Simulation summary

According to LDA, CaMgPd2Si2 (P-3m1) has a density of states within about 0.2 eV of the Fermi energy of 0.420 states/eV per atom.

According to PET-OMat-S (machine-learned potential), monoclinic Sr₂Fe₂CP₂ (C2/m, monoclinic) has an average volume per atom of 17.5 Å³/atom.

At the HSE06 level, monoclinic Mn₅B₂ (C2/c, monoclinic) shows a density of states within about 0.4 eV of the Fermi energy of 0.324 states/eV per atom, a DOS spin polarization near E_F of -22.19 % and a maximum site-projected spin moment of 3.533 Bohr magnetons.

According to r2SCANh, monoclinic In₃GaAl₂As₆ (Cm, monoclinic) (-1.2% equibiaxial strain in (001)) has a calculated E_g of 1.33 eV.

According to LDA, orthorhombic C₂N₂S₂Se (Pnma, orthorhombic) (at a pressure of 1.5 GPa) has an electron effective mass m* of 0.65 m0.

At the rSCAN level, fluorite-type GeO₂ shows a calculated E_g of 0.00 eV. When GeO2 (rutile, P42/mnm) is measured, the band gap is 4.68 eV (10 K, optical absorption).

At the PET-MAD-S 1.6 (machine-learned potential) level, monoclinic K₂PbSnGeS₄ (Cm, monoclinic) shows a bulk modulus K of 26 GPa.

At the HSE03 level, trigonal Ni₄Cu₅In₃ (P3m1, trigonal) shows a calculated E_g of 0.00 eV.

According to PBEsol, monoclinic IrRhSi₂ (P2₁/m, monoclinic) (+0.5% equibiaxial strain in (010)) has a strain energy per atom of 0.637 meV per atom and an average in-plane normal stress (+ tensile, − compressive) of 1.526 GPa.

At the DD-RSH-CAM level, monoclinic C₃H₉ClSi (P2₁/m, monoclinic) shows a calculated E_g of 9.78 eV.

According to PBEsol, monoclinic Mg₂HfZrN₄ (P2/m, monoclinic) (+2% equibiaxial strain in (001)) (remark: doubtful) has an electron effective mass m* of 0.35 m0.

According to r2SCAN, tetragonal GeSi₄C₄Sn (I4̄, tetragonal) has an elastic modulus C33 of 296.2 GPa, an elastic modulus C44 of 171.3 GPa, a Poisson's ratio ν_H in the Hill approximation of 0.182, a hardness (Vickers, empirical estimate) of 20.21 GPa, a longitudinal wave velocity of the polycrystalline aggregate of 8.793 km/s and a transverse acoustic velocity v_T in polycrystalline form of 5.484 km/s.

According to PBEsol, Na2CdBr4 (Cmmm) (-1.5% uniaxial strain along [001]) has an absorption edge at α = 10 μm⁻¹ of 4.181 eV, a spectral reflectance at 589 nm of 10.90 %, a refractive index at a wavelength of 589 nm of 1.986, an imaginary part of the refractive index at 589 nm of 0.000, a refractive index at a wavelength of 193 nm of 2.376 and an imaginary part of the refractive index at 193 nm of 1.290.

At the r2SCAN level, tetragonal Ca₂TlGaN₂ (P4mm, tetragonal) shows an E_form of -0.68 eV per atom.

At the r2SCAN level, monoclinic Li₄NiBiO₆ (C2/c, monoclinic) shows a total magnetic moment per atom of 0.08 μB/atom.

According to OFR2, L10 TiIr (-0.8% [001] uniaxial strain) has a density of states within about 0.2 eV of the Fermi energy of 0.930 states/eV per atom, a Fermi velocity averaged over the Fermi surface of 4.266 10⁵ m/s and a tension-positive uniaxial stress of -1.763 GPa.

At the PBEsol level, hexagonal Ga₅C₃N (P6₃mc, hexagonal) shows a bulk modulus K of 152 GPa.

At the HSE06 level, tetragonal Tl₃NbO₄ (I4̄2m, tetragonal) shows a calculated E_g of 2.45 eV.

At the TPSS level, 4H-Ge (P63/mmc) (+1.5% shear strain between [11-20] and [1-100]) shows a strain energy per atom of 0.779 meV per atom and a tangential stress of 0.687 GPa.

At the r2SCAN level, CsSbF4 (C2) shows a VRH shear modulus G of 5.53 GPa, an E_Hill of 15.01 GPa, a Poisson's ratio ν_H in the Hill approximation of 0.358, a longitudinal wave velocity of the polycrystalline aggregate of 2.432 km/s and a transverse acoustic velocity v_T in polycrystalline form of 1.144 km/s.

According to PBEsol, rhombohedral CoNiAl₆ (R3m, rhombohedral) has a total magnetic moment per atom of 0.15 μB/atom.

At the PET-OMat-S (machine-learned potential) level, Ta2VWC3 (Cm) shows a bulk modulus K of 264 GPa.

According to PBEsol, tetragonal Pd₅AuIn₄ (P4/mmm, tetragonal) (+1% equibiaxial strain in (100)) has a density of states within about 0.2 eV of the Fermi energy of 0.354 states/eV per atom, a strain energy per atom of 0.220 meV per atom and an average in-plane normal stress (+ tensile, − compressive) of 0.501 GPa.

According to MACE-MPA-0 (machine-learned potential), alpha-Sr₂VO₄ (-0.5% equibiaxial strain in (100)) has a strain energy per atom of 0.385 meV per atom and an average in-plane normal stress (+ tensile, − compressive) of -0.902 GPa.